HSE06 run on orthorhombic cesium lead tribromide (Pnma), +1.6% strain along [010], no Poisson relaxation finished: calculated E_g (direct) = 3.831 eV
GW (G0W0@HSE06) run on vacancy-ordered double perovskite rubidium hexachlorostannate (Fm-3m), under uniaxial strain of +2% in the [001] direction finished: calculated E_g (direct) = 5.623 eV [lab value: unstrained Rb2SnCl6 (Fm-3m): optical gap = 4.42 eV (powder, diffuse reflectance)]
HISS run on Pb5Se4Te (C2/m), -0.75% uniaxial strain along [001] finished: calculated E_g (direct) = 0.952 eV, strain energy per atom = 0.274 meV per atom, uniaxial stress (tension positive) = -0.382 GPa
B3LYP run on CaBa₃O₄ (Cmmm) finished: calculated E_g (direct) = 3.605 eV
SCAN0 run on Cs4SiCN4 (C2/m) finished: calculated E_g (direct) = 3.225 eV
HISS run on Al₃Ga₂InAs₄Sb₂ (Cm), under uniaxial strain of -1.5% in the [100] direction finished: calculated E_g (direct) = 1.226 eV, strain energy per atom = 1.909 meV per atom, uniaxial stress (tension positive) = -1.605 GPa
DSH run on monocalcium aluminate (P2₁/m), biaxially strained by -1.6% in the (001) plane finished: calculated E_g (direct) = 8.752 eV
HSE06 run on yttrium lithium fluoride (P4/mmm) finished: calculated E_g (direct) = 9.265 eV [lab value: LiYF4 (I41/a): optical gap = 10.5 eV (host band transition energy)]